Computed values

Ca2CdAl7 (P4mm)
functional: PBEsol
bulk modulus: 59 GPa

SrCdSn2O6 (R3, rhombohedral)
functional: PBEsol
formation energy from the elements: -1.89 eV/atom

Co6ZnGaPb4 (P6/mmm, hexagonal)
functional: r²SCAN
remark: doubtful: the cell isn't fully relaxed
density of states within about 0.4 eV of the Fermi energy: 0.636 states/eV per atom
spin polarisation near the Fermi level: -43.24 %
maximum local spin moment: 1.780 μB

CaLaZnIn (F-43m, cubic)
functional: PBEsol
softest optical mode frequency at q = 0 (negative if unstable): 83.83 1/cm
electron-phonon mass enhancement parameter λ: 0.339
average distance an electron travels between collisions at room temperature: 7.255 nm

WNb2S2Se4 (P3m1, trigonal)
functional: LDA
density of states within about 0.2 eV of the Fermi energy: 0.480 states/eV per atom

In3AlP3As (Amm2, orthorhombic)
functional: PBEsol
volume per atom: 24.7 Å³/atom

Ta2WGe6 (C222, orthorhombic)
functional: PBEsol
volume per atom: 15.5 Å³/atom

Zn4STe3 (P3m1)
functional: r²SCAN
lattice constant a: 4.198 Å
c lattice constant: 13.77 Å
volumetric mass density: 5.343 g/cm^3
mean nearest-neighbour (NN) spacing: 2.527 Å

NiZrO3 (R-3), +1.5% biaxial strain in the (10-10) plane
functional: r²SCAN
softest optical mode frequency at q = 0 (negative if unstable): 163.6 1/cm

Zr3Pt2RuZn3 (P-62m, hexagonal)
functional: PBEsol
formation energy from the elements: -0.67 eV/atom

HfVAl6 (P4/mmm, tetragonal)
functional: HSE06
volume per atom: 15.8 Å³/atom

Ge2Te3 (P-31m, trigonal)
functional: BEEF-vdW
volume per atom: 31.7 Å³/atom

CsLiSnF6 (P312, trigonal)
functional: r²SCAN
volumetric mass density: 3.767 g/cm^3
mean nearest-neighbour (NN) spacing: 2.098 Å
lattice constant a: 5.370 Å
c lattice constant: 6.577 Å
⟨d_NN⟩ (Sn site, 6-fold coordination): 1.977 Å

CaRuZn (Imma, orthorhombic)
functional: r²SCAN
calculated VBM–CBM gap: 0.00 eV

CaPd2Sn (R-3m, rhombohedral), +1.5% [1-100] uniaxial strain
functional: r²SCAN
mean transverse normal strain: -0.551 %

Ti3ZnAlIn (I4/mmm, tetragonal)
functional: PBEsol
bulk modulus: 117 GPa

LaAu2Cd2 (I4/mmm, tetragonal)
functional: r²SCAN
formation energy from the elements: -0.61 eV/atom

BaSnO3 (Cmcm, orthorhombic)
functional: r²SCAN
calculated E_g (direct): 2.812 eV
measured: BaSnO3 (cubic perovskite, Pm-3m): smallest direct gap = 3.57 eV (single crystal, 300 K, STEM-EELS)

CsOsF6 (R-3m)
functional: MACE-MPA-0 (machine-learned potential)
remark: without LO-TO splitting
highest phonon wavenumber at q = 0 (without LO–TO splitting): 637 1/cm

YTaGa (P4/nmm), on the lattice of ScTaGa
functional: r²SCAN
density of states within about 0.2 eV of the Fermi energy: 0.629 states/eV per atom
direction-averaged ω_p: 3.832 eV
intraband plasma energy for polarisation parallel to the basal plane: 4.449 eV
Drude plasma frequency for light polarized along c: 2.112 eV
mean ρ_0 × λ over crystal directions: 16.76 10⁻¹⁶ Ω m²
basal-plane ρλ: 12.81 10⁻¹⁶ Ω m²

Mg2Pb2Se3Te (Cm, monoclinic)
functional: B1WC
calculated E_g (direct): 2.104 eV

HfPdGeSi (Pmn21), on the lattice of TiPdGeSi
functional: PBEsol
density of states within about 0.2 eV of the Fermi energy: 0.372 states/eV per atom

AuBiS2 (R-3m, rhombohedral), -0.75% isotropic strain within the (0001) plane
functional: WC
remark: without LO-TO splitting
highest phonon wavenumber at q = 0 (without LO–TO splitting): 391 1/cm

MgCr2O5 (Cmcm), on the lattice of MgV2O5
functional: r²SCAN
net magnetic moment μ: 0.50 Bohr magnetons per atom

palladinite (PdO)
functional: PBEsol
Voigt–Reuss–Hill shear modulus: 35.81 GPa
VRH-averaged elastic modulus E: 100.9 GPa
C11: 238.8 GPa
C12: 109.9 GPa
C13: 172.3 GPa
C33: 347.3 GPa

YScAg4 (C2/m, monoclinic)
functional: r²SCAN
lattice constant a: 9.730 Å
b-axis lattice constant: 3.625 Å
c lattice constant: 7.285 Å
volumetric mass density: 7.859 g/cm^3
mean nearest-neighbour (NN) spacing: 2.920 Å
β angle of the conventional unit cell: 111.6 deg

HfMoS3Te (P3m1, trigonal), under an applied pressure of 2 GPa
functional: HSE06+D3(BJ)
calculated VBM–CBM gap: 0.00 eV

Zr2TiS3H3I3 (Cm, monoclinic)
functional: HSE06+D3(BJ)
bulk modulus: 56 GPa

Ru4NiPdAl4 (Amm2, orthorhombic), -1% [001] uniaxial strain
functional: HSE06
calculated VBM–CBM gap: 0.00 eV

Bi3SbS3Te3 (Pm, monoclinic), -0.8% [010] uniaxial strain
functional: r²SCAN+D3(BJ)
maximum distance from Sb to its first-shell neighbors: 2.971 Å
mean transverse normal strain: 0.251 %

CaZnGe2 (R-3m, rhombohedral)
functional: r²SCAN+D3(BJ)+SOC
volume per atom: 20.5 Å³/atom

TiIrAuCu (Pmmm, orthorhombic)
functional: SOGGA11
density of states within about 0.2 eV of the Fermi energy: 0.995 states/eV per atom
Fermi velocity averaged over the Fermi surface: 2.391 10⁵ m/s